Calculations on Ir replacing Si in chalcopyrite zinc silicon phosphide (space group I4̄2d) (1 out of 10) with HISS (remark: doubtful) yield a computed largest E_g near the Fermi energy of 0.735 eV. Experimentally, ZnSiP2 (chalcopyrite, I-42d) has a band gap of 2.1 eV (earlier experiments on single crystals).